Simulation summary

| formula | space group | case | functional | remark | result | experimental value |
|---|---|---|---|---|---|---|
| Ti2FeNi9 | #123 | - | LDA | - | density of states within about 0.4 eV of the Fermi level 0.644 states/eV per atom; spin polarisation near the Fermi level -22.31 %; largest spin moment on one atom 2.875 μB | - |
| Cr5Fe3 | #65 | - | GGA-PBEsol | - | longitudinal speed of sound in a polycrystal 7.112 km/s; transverse speed of sound in a polycrystal 3.796 km/s; elastic Debye temperature 568.6 K | - |
| CsSrP | #129 | fixed CsCaP cell | mBEEF | - | theoretical smallest direct gap 2.084 eV | - |
| Ca2BiTlS5 | #36 | 6 GPa | HSE06 | - | theoretical band gap 1.35 eV | - |
| ZrCoNi2Al4 | #123 | fixed TiCoNi2Al4 cell | r²SCAN | - | density of states within about 0.2 eV of the Fermi level 0.439 states/eV per atom | - |
| UCu2Si2 | I4/mmm | - | PBEsol+SOC | - | density of states within about 0.4 eV of the Fermi level 1.236 states/eV per atom; largest spin moment on one atom 1.690 μB; largest orbital moment on one atom, in size 2.199 μB | ordered moment 2 μB (for U, neutron powder diffraction) |
| Sr2ZnAsPO8 | #160 | - | r²SCAN | - | energy of formation -2.39 eV per atom | - |
| ScHfAl4 | #216 | - | AM05 | - | density of states within about 0.2 eV of the Fermi level 0.343 states/eV per atom | - |
| Cu6MoO8 | #200 | -2.4% strain applied along the [110] axis | SevenNet-0 (machine-learned potential) | - | energy relative to the unstrained cell 0.521 meV/atom; uniaxial stress, positive in tension -0.678 GPa | - |
| TaOsAgO6 | #149 | +1% isotropic strain within the (0001) plane | HSE06 | - | net moment 0.22 μB per atom | - |
| ZnBe2S2Se | C222 | - | PET-OMAD-S (machine-learned potential) | - | energy of formation -0.68 eV per atom | - |
| BaLa2SnO6 | #148 | - | MACE-MPA-0 (machine-learned potential) | - | energy of formation -2.86 eV per atom | - |
| MgScBi | P4/nmm | - | SG4 | - | theoretical band gap 0.00 eV | - |
| RuAl2 | #63 | - | r²SCAN+SOC | - | volume 13.7 Å³ per atom | - |
| TaRu3 | #221 | - | PBEsol+SOC | - | volume 14.3 Å³ per atom | - |
| ScZr2In3 | #65 | - | r²SCAN | - | lattice constant a 4.463 Å; lattice constant b 13.42 Å; lattice constant c 4.410 Å; density 7.187 g/cm³; mean distance to the nearest neighbour 3.137 Å | - |
| Pd5AuIn4 | P4/mmm | - | MS-B86bl | - | density of states within about 0.2 eV of the Fermi level 0.345 states/eV per atom | - |
| V3Hf4Ga | #47 | - | HSE06 | doubtful: it includes the strain energy of another functional's geometry | energy of formation -0.29 eV per atom | - |
| C20H17ClN2O4 | P1 | at 2 GPa | r²SCAN+D3(BJ) | doubtful | mean electron mass 5.04 electron masses | - |
| InCuO | #67 | - | GGA-PBEsol | - | density of states within about 0.2 eV of the Fermi level 0.111 states/eV per atom | - |
| MgAgZn2Se4 | Fmm2 | - | GGA-PBEsol | - | theoretical band gap 0.00 eV | - |
| Mg4CdHgZn2Se8 | #6 | - | r²SCAN | - | hole mass (harmonic mean over directions) 0.391 m_e | - |
| C2H8FN4O4P | Cc | at 3 GPa | r²SCAN+D3(BJ) | - | volume 8.1 Å³ per atom | C2H8FN4O4P (Cc) at ambient pressure: volume 9.40 Å³/atom (120 K, diffraction) |
| ScInS2 | #194 | -1% isotropic strain within the (10-10) plane | r²SCAN | - | theoretical band gap 0.61 eV | - |